WC predicts that β-copper(I) aluminate ((010) in-plane biaxial strain of +2%) (remark: doubtful) has a direction-averaged hole mass m_h (harmonic mean) of 8.890 m0. As measured, unstrained CuAlO2 (delafossite 3R, R-3m) has a hole mass of 0.9 m_e (single crystal, in the basal plane, 300 K, ARPES).

DFT-LDA gives Pb₃GeTe₄ [Cm, monoclinic] (at p = 3 GPa) a direction-averaged hole mass m_h (harmonic mean) of 0.120 m0.

GGA-PBE predicts that w-aluminium nitride (uniaxial ε_[0001] = +2%, ε_⊥ = 0) has a direction-averaged hole mass m_h (harmonic mean) of 0.733 m0, a strain energy of 4.630 meV per atom and an applied uniaxial stress (σ > 0 for tension) of 7.090 GPa.

DFT-LDA gives MgLaAlO₄ [I4mm, tetragonal] a direction-averaged hole mass m_h (harmonic mean) of 2.214 m0.

GGA-PBE predicts that paraelectric CDP ((001) in-plane biaxial strain of -0.75%) (remark: doubtful) has a direction-averaged hole mass m_h (harmonic mean) of 5.668 m0.

optB88-vdW gives K₃Sb₂Cl₉ [P321, trigonal] ((0001) in-plane biaxial strain of +1.5%) a direction-averaged hole mass m_h (harmonic mean) of 0.842 m0.

r²SCAN gives ordered PbS₀.₅Se₀.₂₅Te₀.₂₅ [Pmm2, orthorhombic] a direction-averaged hole mass m_h (harmonic mean) of 0.259 m0.

DFT-LDA gives GeSb₂S₄ [R3m, rhombohedral] (uniaxial ε_[0001] = +1%, ε_⊥ = 0) (remark: doubtful: the gap is so narrow that the bands may be inverted) a direction-averaged hole mass m_h (harmonic mean) of 0.178 m0.

GGA-PBE gives KCu₂VSe₄ [Ama2, orthorhombic] ((100) in-plane biaxial strain of -2%) a direction-averaged hole mass m_h (harmonic mean) of 0.923 m0, a strain energy of 3.601 meV per atom and an average of the two in-plane principal stresses (tension taken as positive) of -1.090 GPa.

revPBE gives Hf₂SnPtS₈ [P2/m, monoclinic] (uniaxial strain ∥ [100]: -1.6%) a direction-averaged hole mass m_h (harmonic mean) of 0.674 m0.

PBE+D3(BJ) gives BiSbS₃ [C2/m, monoclinic] a direction-averaged hole mass m_h (harmonic mean) of 1.802 m0.

GGA-PBE gives defect chalcopyrite cadmium indium telluride a direction-averaged hole mass m_h (harmonic mean) of 0.184 m0.